According to hybrid DFT (HSE06), a (01-12) slab of rhombohedral CuCoO$_{3}$ [R-3, no. 148] (2 O termination above CuCo, from the bulk band edges) has an ionization energy of 6.9 eV.

At the hybrid DFT (HSE06) level, the (10-1) surface of La2ScRhO6 [P21/c] (ending in 2 O over O, from the bulk band edges) shows an ionization energy of 5.3 eV.

At the DFT (r2SCAN) level, a (10-14) slab of rhombohedral LiErSe$_{2}$ [R-3m, no. 166] (LiErSe$_{2}$ termination above LiErSe$_{2}$, from the bulk band edges) (remark: 4f levels left out) shows an ionization energy of 5.3 eV.

When LaF3 (P-3c1) is measured, the ionisation energy is 11.7 eV (film, ultraviolet photoemission threshold). According to DFT (r2SCAN), a (0001) slab of hexagonal LaF$_{3}$ (lanthanum fluoride) [P6$_{3}$/mmc, no. 194] (F termination above LaF, from the bulk band edges) has an ionization energy of 8.9 eV.

At the DFT (r2SCAN) level, a (010) slab of orthorhombic TiO(SO$_{4}$)·H$_{2}$O [P2$_{1}$2$_{1}$2$_{1}$, no. 19] (O termination above Ti, O, O, O, OSH$_{2}$, O, O, OSH$_{2}$, O, O, O, Ti, O, O, Ti, O, O, O and OSH$_{2}$, from the bulk band edges) shows an ionization energy of 8.9 eV.

According to DFT (r2SCAN), a (01-12) slab of rhombohedral MgTiF$_{6}$ (magnesium hexafluorotitanate) [R-3, no. 148] (F termination above 2 F, from the bulk band edges) has an ionization energy of 10.6 eV.

At the r2SCAN+U level, a (110) slab of low-temperature clinopyroxene LiCrSi$_{2}$O$_{6}$ (2 O termination above 2 Cr, from the bulk band edges) shows an ionization energy of 7.1 eV.

According to DFT (r2SCAN), the (111) surface of SrCuO2 [Cmcm] (ending in O over Cu, from the bulk band edges) has an ionization energy of 4.1 eV.

At the hybrid DFT (HSE06) level, the (100) surface of Cd4Te3S [Pmm2] (ending in Cd2TeS over Cd2Te2, from the bulk band edges) shows an ionization energy of 5.7 eV.

According to hybrid DFT (HSE06), a (102) slab of tetragonal SrZnPF [P4/nmm, no. 129] (ZnF termination above SrP, from the bulk band edges) has an ionization energy of 4.0 eV.

According to hybrid DFT (HSE06), a (010) slab of orthorhombic HgCd$_{2}$S$_{3}$ [Cmc2$_{1}$, no. 36] (HgCd$_{2}$S$_{3}$ termination above HgCd$_{2}$S$_{3}$, from the bulk band edges) has an ionization energy of 6.5 eV.

According to DFT (r2SCAN), a (10-1) slab of triclinic NaPTeO$_{5}$ [P-1, no. 2] (Na termination above O, from the bulk band edges) has an ionization energy of 5.8 eV.

According to DFT (r2SCAN), a (11-21) slab of hexagonal LiEu$_{4}$(CN$_{2}$)$_{3}$I$_{3}$ [P6$_{3}$/mmc, no. 194] (N termination above I, Eu, N, LiC$_{2}$ (out of LiC$_{3}$), N, Eu, I, N and Eu$_{2}$I, from the bulk band edges) has an ionization energy of 2.8 eV.

According to DFT (r2SCAN), a (001) slab of PbFCl-type lanthanum fluorosulfide (S termination above La, from the bulk band edges) has an ionization energy of 6.6 eV.

According to DFT (r2SCAN), a (11-2) slab of monoclinic AgSbAsO$_{6}$ [C2/c, no. 15] (O termination above O and O, from the bulk band edges) has an ionization energy of 7.5 eV.

At the hybrid DFT (HSE06) level, the (130) surface of Bi3GaS6 [Cmc21] (ending in S over BiS, from the bulk band edges) shows an ionization energy of 6.2 eV.